Simulation summary

We ran GGA-PBE on HgPb2 [I4/mcm] and found that its electronic density of states near the Fermi level (within about 0.2 eV) is 0.484 states/eV per atom.

When a sheet of MoReTe4 (+2.4% uniaxial strain along a shortest lattice vector) is calculated with GGA-PBEsol, the electronic density of states near the Fermi level (within about 0.2 eV) is 0.393 states/eV per atom, the energy relative to the unstrained structure is 5.038 meV/atom and the uniaxial stress (tension positive) is 1.976 N/m.

When cubic BaSrTi2O6 (BST50) [Fm-3m, no. 225] (in the unit cell of BaSrZr2O6) is calculated with LDA, the calculated band gap Eg is 1.46 eV. Measurements on Ba0.5Sr0.5TiO3 (alloy, Pm-3m) find an optical gap of 3.96 eV (film).

When rhombohedral RuCoNi2Al4 [R-3m, no. 166] ((0001) plane strained biaxially by +0.8%) is calculated with revPBE, the electronic density of states near the Fermi level (within about 0.2 eV) is 0.448 states/eV per atom, the spin polarisation near the Fermi level is 13.10 % and the largest single-site spin moment (m_max) is 0.799 μB.

When scandium aluminate perovskite [Pnma, no. 62] is calculated with GGA-PBEsol, the volume per atom is 9.3 Å^3/atom. In experiments on ScAlO3 (Pnma), the volume is 9.30 Å³/atom (diffraction).

We ran PBE+D3(BJ) on tsumoite (bismuth monotelluride) ((0001) plane strained biaxially by +0.8%) and found that its a-axis lattice constant is 4.462 Å, its c-axis lattice parameter is 23.61 Å, its crystallographic density Dx is 8.237 g/cc, its average nearest-neighbor distance ⟨dNN⟩ is 3.109 Å, its smallest first-neighbour distance of tellurium is 3.081 Å and its d_max from Te to its first coordination shell is 3.258 Å. In experiments on unstrained BiTe (P-3m1), a = 6.47 Å (298 K). In experiments on unstrained BiTe (tsumoite, P-3m1), the density is 8.23 g/cm³ (calculated from X-ray cell).

When cubic aluminum antimonide ((001) plane strained biaxially by -3.6%) is calculated with PET-MAD-S 1.6+D3(BJ) (machine-learned potential), the lowest q = 0 optical phonon frequency ν_opt (minus sign if imaginary) is 322.3 1/cm.

We ran GGA-PBE on tetragonal Pb2BiTaO6 [P4/mmm, no. 123] (pressure: 12 GPa) and found that its electronic density of states near the Fermi level (within about 0.2 eV) is 0.212 states/eV per atom.

We ran r²SCAN on trigonal RuCo2Si6 [P-3m1, no. 164] and found that its enthalpy of formation is -0.36 eV/atom.

When a 2D sheet of Sc3In2GaSe6Te3 is calculated with GGA-PBEsol, the a-axis lattice constant is 6.759 Å and the ⟨dNN⟩ (Sc site, 6-fold coordination) is 2.808 Å.

We ran GGA-PBEsol on orthorhombic ordered Ge0.5Si0.5O2 [Cmmm, no. 65] ((001) plane strained biaxially by -3%) and found that its d_max from Ge to its first coordination shell is 1.860 Å and its out-of-plane strain ε⊥ for the (001) orientation is 1.936 %.

When chalcopyrite CuTlSe2 ((001) plane strained biaxially by -0.75%) is calculated with HSE, the calculated band gap Eg is 0.00 eV.

We ran r²SCAN on rhombohedral ordered Mg0.5Zn0.5O [R3m, no. 160] (pressure: 2 GPa) and found that its electron band mass is 0.29 m_e.

When HfNb2V3N6 [P3m1] (-1% uniaxial strain along [11-20]) is calculated with GGA-PBE, the average strain perpendicular to the loading direction is 0.233 %.

When cubic AlP (aluminum phosphide) [F-43m, no. 216] (in the unit cell of AlAs) is calculated with LDA, the mean electronic dielectric constant ε∞ is 8.685, the n∞ (orientational average) is 2.947 and the double refraction (ne − no) is 0.000. Experimentally, unstrained AlP (F-43m) has an electronic permittivity of 7.54. Experimentally, unstrained AlP (zincblende, F-43m) has a refractive index of 3 (at 500 nm).

We ran GGA-PBE on rhombohedral ordered Sc0.75In0.25N [R-3m, no. 166] and found that its calculated band gap Eg is 0.67 eV.